compound; symmetry; case; method; remark; result; experimental value
WMoTe4; -; sheet, +0.5% biaxial strain in its plane; optB86b-vdW; -; calculated direct band gap 1.079 eV; -
2H-WSe2; P63/mmc; at 1.5 GPa; GW (G₀W₀@PBE); -; calculated band gap E_g 1.12 eV; WSe2 (2H, P63/mmc) at ambient pressure: band gap = 1.2 eV
ScSi₂TaO₈; No. 119; -; MACE-MPA-0 (machine-learned potential); -; "elastic stiffness coefficient c44 86.80 GPa; Poisson's ratio (Hill) 0.299; speed of sound (longitudinal, polycrystalline) 7.945 km s⁻¹; transverse elastic wave velocity in the polycrystal 4.253 km s⁻¹; Debye temperature from elastic constants 640.6 K"; -
HfSi₅Ge₆; No. 156; -; PBE; -; formation energy from the elements 0.14 eV/atom; -
SrPbCl4; R-3m; +4.5% uniaxial strain along [11-20]; HSE06@PBE; -; calculated band gap E_g 5.35 eV; -
RuCoAl₂; No. 225; -; SevenNet-l3i5 (machine-learned potential); -; volume 12.7 Å³ per atom; -
MnMoN₂; No. 187; pressure: 3 GPa; LDA; -; magnetic moment 0.00 Bohr magnetons per atom; -
SrSnO₃ (strontium tin oxide); No. 74; -; PBEsol; -; "lowest Γ-point phonon frequency excluding acoustic modes (imaginary reported as negative) 77.67 cm⁻¹; average electronic part of the relative permittivity 4.429; static refractive index n(0) averaged over directions 2.104"; -
K₂ClI; No. 123; pressure: 1 GPa; HSE06@PBE; -; calculated direct band gap 4.657 eV; -
MgZn₃Se₄; No. 160; -; PBEsol; -; volume 23.3 Å³ per atom; -
TiVO₄; No. 31; -; SCAN; doubtful: it includes the strain energy of another functional's geometry; formation energy from the elements -3.04 eV/atom; -
ZrTiInC; No. 187; -; r²SCAN; -; formation energy from the elements -0.81 eV/atom; -
ZrTiSn₂S₈; -; atomically thin sheet; r²SCAN; -; calculated direct band gap 0.487 eV; -
Pd₂Ge; No. 194; pressure: 7.5 GPa; PBEsol; -; density of electronic states g(E) within roughly 0.2 eV on either side of the Fermi level 0.473 states/eV per atom; -
Ni4N; R-3m; -; PBE; -; "density of electronic states g(E) within roughly 0.2 eV on either side of the Fermi level 1.359 states/eV per atom; spin polarization around the Fermi energy -52.93 %; largest on-site spin moment 0.658 μB; total-energy difference E − E_P-43m 94.89 meV atom⁻¹"; -
B2 TiPt; Pm-3m; -; LDA; -; "density of electronic states g(E) within roughly 0.2 eV on either side of the Fermi level 1.332 states/eV per atom; Fermi velocity averaged over the Fermi surface 4.165 10⁵ m/s"; -
Pb₂ZrSnO₆; No. 38; under biaxial strain of -3% in the (100) plane, other dimensions fixed; r²SCAN; -; "reciprocal of the direction-averaged inverse hole effective mass 0.641 m0; mean biaxial stress (tension positive) -12.06 GPa"; -
hcp hafnium metal; -; -; PET-OMat-S (machine-learned potential); -; "arithmetic mean of the Voigt and Reuss shear moduli 58.41 GPa; Young's modulus (Voigt–Reuss–Hill average) 148.0 GPa; elastic stiffness coefficient c11 181.1 GPa; elastic stiffness coefficient c12 59.33 GPa; elastic stiffness coefficient c13 65.88 GPa; elastic stiffness coefficient c33 211.6 GPa"; shear modulus = 55.8 GPa (hcp), Young's modulus = 138 GPa (hexagonal, 298 K), C11 = 181 GPa (hcp, single crystal), C12 = 77.2 GPa (hcp, single crystal, 298 K, contains 4.1 mass% Zr), C13 = 66 GPa (experimental value quoted from Landolt-Börnstein), C33 = 196.9 GPa (hcp, single crystal, 298 K, contains 4.1 mass% Zr)
BaS (barium monosulfide); No. 194; ε = +2.4% along [1-100], all other strain components zero; PBE; without LO-TO splitting; highest phonon wavenumber at q = 0 (without LO–TO splitting) 230 cm⁻¹; unstrained BaS (Fm-3m): highest zone-centre phonon = 150 cm⁻¹ (infrared reflection TO mode)
GeSb₂Te₄ (GST-124); -; atomically thin sheet; PBE; doubtful; E_vac − E_VBM 5.14 eV; -
LaAgSeTe; No. 14; -; PBEsol+D3(BJ); -; electron band mass 0.24 m0; -
CdZn₅O₆; No. 8; under biaxial strain of +1.6% in the (100) plane; PBE; -; "reciprocal of the direction-averaged inverse hole effective mass 0.283 m0; energy relative to the unstrained structure 3.180 meV atom⁻¹; mean biaxial stress (tension positive) 2.560 GPa"; -
AuIn₂Sb₂; No. 164; pressure: 0.5 GPa; SevenNet-l3i5 (machine-learned potential); -; volume 25.3 Å³ per atom; -
TiSiO₄ (titanium orthosilicate); No. 65; -; LDA; without LO-TO splitting; highest phonon wavenumber at q = 0 (without LO–TO splitting) 871 cm⁻¹; -